Compound, Space group, Case, Functional, Result, measured
LiBeGaAs2, P-4m2, (100) surface, DFT-r2SCAN, surface energy per unit area 0.69 J/m2, -
CuFe7Si4O16, Pc, -, r²SCAN+U, magnetization M 0.00 μB per atom, -
cadmium gallium selenide (CdGa₂Se₄), C222₁, -, r²SCAN+rVV10, mass per unit volume 5.17 g/cm³; energy above the convex hull of competing phases 57 meV atom⁻¹; E_coh 3.28 eV atom⁻¹, "CdGa2Se4 (defect chalcopyrite, I-4): density 5.32 g/cm³"
beryllium nitride (Be₃N₂), Pn3̄m, -, DFT-r2SCAN, magnetization M 0.00 μB per atom, -
pyrite-type magnesium fluoride, -, -, DFT-r2SCAN, bulk modulus 116 GPa, bulk modulus 123 GPa (PdF2 type)
NdYb2Ag2, P4/mbm, face: (0 0 1), DFT-r2SCAN, {001} Wulff area fraction 7 %, -
BaAl2As2, P21/c, -, r²SCAN+rVV10, bulk modulus 45 GPa, -
MgCrTi₂N₄, I4̄m2, -, DFT-r2SCAN, heat of formation -1.46 eV atom⁻¹, -
CaHf₇O₁₅, P1, -, "PBEsol ΔSCF, scaled to measurement", estimated lowest 4f→5d absorption energy of Ce³⁺ 3.02 eV, -
Sc₂PS, R3̄m, -, r²SCAN+rVV10, V/N 18.1 A^3/atom, -
Sr₂ScO₂(BO₃), Ima2, (411) facet, DFT-r2SCAN, surface energy per unit area 1.16 J/m2, -
Al2Ge2O7, C2/c, -, DFT-r2SCAN, mass per unit volume 4.10 g/cm³; E_coh 5.64 eV atom⁻¹, -
NiSb₂O₄ (110), P4₂/mbc, -, r²SCAN+U, surface energy per unit area 0.35 J/m2, -
MnSc2UHfN5, Cm, -, DFT-r2SCAN, magnetization M 0.00 μB per atom, -
Cs₃Ni₃In₅, R3̄m, -, r²SCAN+rVV10, magnetization M 0.00 μB per atom, -
RbNa₂Al₄Ti₆N₁₃, P3̄m1, -, r²SCAN+rVV10, shear modulus 101 GPa; elastic modulus 254 GPa, -
CuZnTi₄N₃, P3m1, -, DFT-r2SCAN, magnetization M 0.00 μB per atom, -
YCo2Si2, I4/mmm, -, "r²SCAN, at 300 K with vibrations", vibrationally corrected r²SCAN volume at 300 K 14.57 A^3/atom, -
CaNi₁₄FeO₁₆, Cmmm, -, r²SCAN+U, site magnetic moment (max.) 3.42 μ_B; saturation magnetization 0.15 T; energy of the lowest non-ferromagnetic order relative to the ferromagnetic state -93 meV per magnetic atom, -
TiSi2, I41/amd, -, DFT-HSE06, theoretical E_gap 0.00 eV, "TiSi2 (face-centred orthorhombic, Fddd): band gap 0 eV (a metal, no gap)"
Ag₃Al₅S₉, P1, -, DFT-r2SCAN, shear modulus 21 GPa; elastic modulus 55 GPa, -
Zr₅In₂C₃H₂, P3m1, -, DFT-PBEsol, V/N 14.7 A^3/atom, -
Mn₉Al, P4/m, -, DFT-r2SCAN, γ (most stable face and termination) 1.90 J/m2; work function ϕ of the energetically favoured termination of the easiest-to-form crystal face 4.14 eV; top-view Al coverage of the most stable facet 57 %, -
Cd10TiGe4S20, I-4, -, HSE06+D3, theoretical band-gap energy (incl. SOC) 3.20 eV; mass per unit volume 4.13 g/cm³; energy above the convex hull of competing phases 41 meV atom⁻¹, -
InAlO3, R3c, -, DFT-r2SCAN, heat of formation -2.52 eV atom⁻¹, -
MnRu₃Ga₄, Im3̄m, -, DFT-r2SCAN, bulk modulus 190 GPa, -
Sr₃AlO₄F, I4/mcm, -, "r²SCAN+U, scaled to measurement", r²SCAN+U emission energy Eem of Mn²⁺ 1.85 eV, -
Ru₅Si, P6̄2m, compare: mixture, RPBE, RPBE band gap 0.00 eV, -
V2CuGa4, P4/mbm, (100) surface, DFT-r2SCAN, surface energy per unit area 1.57 J/m2, -
MgW2CN2, P63/mmc, (0001) surface, DFT-r2SCAN, surface energy per unit area 2.77 J/m2, -
Y₆PtCl₁₀, P1̄, -, r²SCAN+rVV10, magnetization M 0.00 μB per atom, -
NaHf12Ru10Bi4, P4/mmm, -, DFT-r2SCAN, heat of formation -0.68 eV atom⁻¹, -